Simulation summary

Crystal	Space group	measured	Functional	Volume [Å³/atom]
HfS3 (hafnium trisulfide)	P2_1/m	-	DFT-LDA	19.0
Au (gold)	Im-3m	Au (Fm-3m): volume = 16.88 Å³/atom (293 K, diffraction)	GGA-PBE	17.9